First-principles data

When HfZr2C2 [Immm] is calculated with AM05 (remark: doubtful: it includes the strain energy of another functional's geometry), the ΔH_f is -0.76 eV/atom.
When Cr3Fe [Cmcm] ((001) plane strained biaxially by -0.8%) is calculated with PBEsol+DMFT, the largest screened d-shell local moment in the paramagnetic phase is 1.145 μ_B, the largest equal-time local magnetic moment of any d shell is 2.033 μ_B and the ratio of the quasiparticle effective mass to the band mass is 2.141.
When 1T-ZrTe2 [P-3m1] is calculated with DFT-LDA, the DOS near E_F (about ±0.2 eV) is 0.331 states/eV per atom and the ⟨v_F⟩ is 4.374 10⁵ m/s.
We ran SevenNet-0 (machine-learned potential) on Y2ScNi9 [R-3m] (remark: without LO-TO splitting) and found that its highest-frequency Γ mode without LO–TO splitting is 316 cm-1.
When Cu2InGa4 [C2/m] is calculated with r2SCAN meta-GGA, the cell volume per atom is 17.2 Å3/atom.
When LiMgPdSn-type MnFeCoGa ((001) plane strained biaxially by +1.5%) is calculated with PBEsol+SOC, the magnetic moment per atom is 0.76 μB/atom. Experiment gives unstrained MnFeCoGa (F-43m) a saturation moment per atom of 0.8025 μB (5 K, SQUID magnetometry).
When Al2MoO6 [P-31m] is calculated with DFT (PBEsol), the electron effective mass m* is 1.69 m₀.
We ran MACE-MPA-0 (machine-learned potential) on Fe2Ru9Cu [P4/mmm] ((001) biaxial strain, ε_∥ = +1.5%, ε_⊥ = 0) and found that its strain energy is 10.22 meV per atom and its direction-averaged in-plane stress σ_ip (positive for tension) is 7.832 GPa.
When AlB2-type TaB2 is calculated with rSCAN, the DOS near E_F (about ±0.2 eV) is 0.323 states/eV per atom and the ⟨v_F⟩ is 9.022 10⁵ m/s.
When VWMoSe6 [P3m1] is calculated with rVV10, the ΔH_f is -0.57 eV/atom.
We ran r2SCAN meta-GGA on Sr2RhCdN [P4/mmm] (-1% [001] uniaxial strain) and found that its a-axis lattice constant is 5.485 Å, its c-axis length is 3.787 Å, its calculated density is 5.895 g/cc, its mean NN distance is 2.521 Å, its minimum first-shell coordination distance d_min of Rh is 1.894 Å and its largest Rh–ligand distance in the first coordination shell is 1.894 Å.
When CoNiP [P4/nmm] (+1.5% biaxial strain in the (100) plane) is calculated with PBEsol+DMFT, the largest screened d-shell local moment in the paramagnetic phase is 0.042 μ_B, the largest equal-time local magnetic moment of any d shell is 1.388 μ_B and the ratio of the quasiparticle effective mass to the band mass is 1.316.